Simulation summary

* Bi2O3 (R-3c, No. 167): HSE06@PBE calculated lowest direct band-gap energy E_dir 3.632 eV [experimental value: Bi2O3 (β, tetragonal, P-421c): band gap = 2.58 eV]
* NiAs-type MgTe(10-10) surface, film thickness 7.2 Å: HSE06 calculated lowest direct band-gap energy E_dir 2.599 eV [experimental value: bulk MgTe (F-43m): band gap = 3.6 eV]